Simulation summary

Q: What does DFT-PBE give for niobium(IV) sulfide (#194) (spin-unpolarized)?
A: The volume per atom is 22 Å^3/atom.

Q: What does DFT-r2SCAN give for Cs₂CoVCl₆ (#164)?
A: The volume per atom is 27 Å^3/atom.

Task: estimate the r2SCANh result for copper iron disulfide (#122).
Answer: volume per atom 18 Å^3/atom
Experimentally, it has a volume of 18.22 Å³/atom (diffraction).

Q: What does DFT-r2SCAN give for BiNi₉TeS₈ (#123)?
A: The volume per atom is 15 Å^3/atom.

Q: What does DFT-r2SCAN give for LiZr₂OsCu₂ (#164)?
A: The volume per atom is 16 Å^3/atom.

Q: What does DFT-r2SCAN give for GdNiGe (Pnma)?
A: The volume per atom is 18 Å^3/atom.

Task: estimate the DFT-r2SCAN result for lanthanum pentaphosphide (#11).
Answer: volume per atom 22 Å^3/atom

Task: estimate the r2SCAN+rVV10 result for Ca₂PH (#166).
Answer: volume per atom 22 Å^3/atom